face-centered cubic copper by SevenNet-l3i5 (machine-learned potential) => atomic volume 11.8 Å3/atom [expt.: volume = 11.81 Å³/atom (diffraction)]
MgZn2S3 (P3m1), +2% biaxial strain in the (0001) plane by LDA => lattice strain Δd/d0 of the (0001) planes -1.367 %
strontium hydride (Pnma, #62), on the lattice of BaH2 by MACE-MPA-0 (machine-learned potential) => K0 20 GPa [expt.: SrH2 (P63/mmc): bulk modulus = 42.4 GPa (extrapolated to zero pressure from above about 7 GPa, at room temperature, by x-ray diffraction under compression, on a powder)]
BeBrCl (Ima2, #46) by LDA => electron band mass 0.32 m_e